{"compound": "cubic Si", "space_group": "Ia-3", "system": "+1.2% axial strain in the [111] direction", "measured": "unstrained Si (Ia-3): thermal conductivity = 20 W/(m K) (polycrystal, 300 K, measured total)", "method": "PET-MAD-S 1.6 (machine-learned potential)", "remark": "metallic, and in good metals electrons carry most of the heat; the lattice part leaves out scattering by electrons, so may be too high", "average lattice thermal conductivity at 300 K [W/m·K]": 36.73, "lattice thermal conductivity κ⊥ (normal to c) at 300 K [W/m·K]": 36.05, "lattice thermal conductivity κL along c at 300 K [W/m·K]": 38.07, "isotopically pure lattice thermal conductivity κ_pure at 300 K, averaged over x, y and z [W/m·K]": 37.96}
{"compound": "CdHgSe2", "space_group": "Pmn21", "method": "PET-OMat-S (machine-learned potential)", "average lattice thermal conductivity at 300 K [W/m·K]": 1.410, "isotopically pure lattice thermal conductivity κ_pure at 300 K, averaged over x, y and z [W/m·K]": 1.415}
{"compound": "orthorhombic GaAlAsSb", "space_group": "Pmm2", "method": "PET-OMat-S (machine-learned potential)", "average lattice thermal conductivity at 300 K [W/m·K]": 27.80, "isotopically pure lattice thermal conductivity κ_pure at 300 K, averaged over x, y and z [W/m·K]": 28.20}
{"compound": "zinc-blende MgTe", "system": "-0.8% biaxial strain parallel to (001)", "method": "PET-OMat-S (machine-learned potential)", "average lattice thermal conductivity at 300 K [W/m·K]": 13.24, "lattice thermal conductivity κ⊥ (normal to c) at 300 K [W/m·K]": 13.00, "lattice thermal conductivity κL along c at 300 K [W/m·K]": 13.71, "isotopically pure lattice thermal conductivity κ_pure at 300 K, averaged over x, y and z [W/m·K]": 13.69}
{"compound": "zinc-blende ZnSe", "space_group": "F-43m", "measured": "thermal conductivity = 0.19 W/(cm K) (300 K, lattice part)", "method": "PBEsol", "average lattice thermal conductivity at 300 K [W/m·K]": 19.51, "isotopically pure lattice thermal conductivity κ_pure at 300 K, averaged over x, y and z [W/m·K]": 20.53}
{"compound": "MgZnTe2", "space_group": "P-4m2", "system": "+2.4% uniaxial strain along [001]", "method": "PET-MAD-S 1.6 (machine-learned potential)", "average lattice thermal conductivity at 300 K [W/m·K]": 15.19, "lattice thermal conductivity κ⊥ (normal to c) at 300 K [W/m·K]": 15.81, "lattice thermal conductivity κL along c at 300 K [W/m·K]": 13.97, "isotopically pure lattice thermal conductivity κ_pure at 300 K, averaged over x, y and z [W/m·K]": 15.93}
{"compound": "trigonal GaBNP", "space_group": "P3m1", "method": "PET-OMat-S (machine-learned potential)", "average lattice thermal conductivity at 300 K [W/m·K]": 104.1, "lattice thermal conductivity κ⊥ (normal to c) at 300 K [W/m·K]": 119.5, "lattice thermal conductivity κL along c at 300 K [W/m·K]": 73.31, "isotopically pure lattice thermal conductivity κ_pure at 300 K, averaged over x, y and z [W/m·K]": 110.7}
{"compound": "Al3GaN4", "space_group": "P-43m", "method": "r2SCAN", "average lattice thermal conductivity at 300 K [W/m·K]": 127.8, "isotopically pure lattice thermal conductivity κ_pure at 300 K, averaged over x, y and z [W/m·K]": 134.2}
{"compound": "cubic ordered InSb0.25P0.75", "space_group": "P-43m", "method": "PET-OMAD-S (machine-learned potential)", "average lattice thermal conductivity at 300 K [W/m·K]": 16.80, "isotopically pure lattice thermal conductivity κ_pure at 300 K, averaged over x, y and z [W/m·K]": 16.87}
{"compound": "Cu2InBS4", "space_group": "I-4", "method": "PBEsol", "average lattice thermal conductivity at 300 K [W/m·K]": 4.857, "lattice thermal conductivity κ⊥ (normal to c) at 300 K [W/m·K]": 4.866, "lattice thermal conductivity κL along c at 300 K [W/m·K]": 4.838, "isotopically pure lattice thermal conductivity κ_pure at 300 K, averaged over x, y and z [W/m·K]": 4.900}
{"compound": "Al4AsSb3", "space_group": "P-4m2", "system": "-2% uniaxial strain along [100]", "method": "PET-MAD-S 1.6 (machine-learned potential)", "average lattice thermal conductivity at 300 K [W/m·K]": 32.79, "lattice thermal conductivity κ⊥ (normal to c) at 300 K [W/m·K]": 34.87, "lattice thermal conductivity κL along c at 300 K [W/m·K]": 28.62, "isotopically pure lattice thermal conductivity κ_pure at 300 K, averaged over x, y and z [W/m·K]": 33.47}
{"compound": "tetragonal CdZn2S3", "space_group": "I-4m2", "system": "-1.5% biaxial strain parallel to (001)", "method": "r2SCAN", "average lattice thermal conductivity at 300 K [W/m·K]": 12.26, "lattice thermal conductivity κ⊥ (normal to c) at 300 K [W/m·K]": 13.68, "isotopically pure lattice thermal conductivity κ_pure at 300 K, averaged over x, y and z [W/m·K]": 13.09}